Calculated properties

With r2SCAN+D4, we obtain for NbTe4I (space group P-1, triclinic) a volume of 34.3 Å³ per atom.
With r2SCAN+rVV10, we obtain for InGaHfS5 (space group P-3m1) a volume of 22.3 Å³ per atom.
With r2SCAN+rVV10, we obtain for CaCd2Ge2 (space group I4/mmm, tetragonal) a volume of 22.5 Å³ per atom.
With r2SCAN+rVV10, we obtain for Sr4Se3S (space group R-3m) a volume of 29.6 Å³ per atom.
Calculations on Nb6PdAu (space group Pm-3, cubic) with LDA yield a volume of 16.8 Å³ per atom.
With HSE06+D3, we obtain for TeSeO4 (space group P2_1, monoclinic) a volume of 14.0 Å³ per atom. Experimentally, TeSeO4 (P1) has a volume of 15.14 Å³/atom (diffraction).
With PBEsol, we obtain for K2PbSnO3 (space group P2_1, monoclinic) a volume of 21.8 Å³ per atom.
Calculations on LiCuO2 (space group C2/m, monoclinic) with r2SCAN yield a volume of 9.3 Å³ per atom.
Calculations on La4Zn3Sb8 (space group P-4m2, tetragonal) with r2SCAN+rVV10 yield a volume of 27.3 Å³ per atom.
Calculations on NaAuSi (space group P-6m2) with r2SCAN yield a volume of 19.4 Å³ per atom.
Calculations on BaAg3Sb2 (space group C2/m, monoclinic) with r2SCAN yield a volume of 26.1 Å³ per atom.
With r2SCAN, we obtain for NaHgPO4 (space group Cmcm) a volume of 12.7 Å³ per atom.
Calculations on Cs4O (space group I-43m) with r2SCAN yield a volume of 84.4 Å³ per atom.
Calculations on NaAg2YCl6 (space group R-3, rhombohedral) with r2SCAN+rVV10 yield a volume of 25.0 Å³ per atom.
With r2SCAN, we obtain for rock-salt AgBr (space group Fm-3m) a volume of 24.2 Å³ per atom. In experiments on it, the volume is 24.04 Å³/atom (diffraction).
Calculations on Be2SiS4 (space group I-42m, tetragonal) with r2SCAN yield a volume of 17.1 Å³ per atom.
With r2SCAN+rVV10, we obtain for Na3SrAu (space group P4mm, tetragonal) a volume of 32.9 Å³ per atom.
Calculations on Ca3Au4 (space group R-3, rhombohedral) with r2SCAN yield a volume of 23.2 Å³ per atom.
With r2SCAN, we obtain for AlSnO(BO3) (space group Pnma) a volume of 11.4 Å³ per atom.
Calculations on SiIBr3 (space group R3m, rhombohedral) with rev-vdW-DF2 yield a volume of 37.6 Å³ per atom.
With r2SCAN, we obtain for lithium magnesium borate (space group P2_13, cubic) a volume of 10.3 Å³ per atom.
Calculations on TiP2Se2S4 (space group Fdd2, orthorhombic) with r2SCAN yield a volume of 27.9 Å³ per atom.
Calculations on cristobalite-type phosphoryl nitride (space group I2_12_12_1, orthorhombic) with HSE06 yield a volume of 12.7 Å³ per atom.
Calculations on Rb2TeS4 (space group C2/m, monoclinic) with r2SCAN+rVV10 yield a volume of 28.8 Å³ per atom.
With r2SCAN, we obtain for TaVC2 (space group R-3m, rhombohedral) a volume of 10.1 Å³ per atom.
With r2SCAN, we obtain for VSiAs (space group I4/mmm, tetragonal) a volume of 14.5 Å³ per atom.
Calculations on orthorhombic silicon(IV) selenide with r2SCAN+rVV10 yield a volume of 28.0 Å³ per atom. When it is measured, the volume is 28.25 Å³/atom (diffraction).
With r2SCAN, we obtain for Pb2LuSbO6 (space group P21/c) a volume of 14.0 Å³ per atom.
With rev-vdW-DF2, we obtain for PbGe2Br3Cl3 (space group P3) a volume of 28.8 Å³ per atom.
Calculations on ScZn12 (space group I4/mmm, tetragonal) with r2SCAN+rVV10 yield a volume of 14.5 Å³ per atom. As measured, it has a volume of 15.36 Å³/atom (diffraction).
Calculations on SnO (space group Pca21) with optB86b-vdW yield a volume of 19.2 Å³ per atom. In experiments on SnO (P4/nmm), the volume is 18.13 Å³/atom (296 K, diffraction).
Calculations on AgMoO2(AsO4) (space group P212121) with r2SCAN yield a volume of 13.7 Å³ per atom.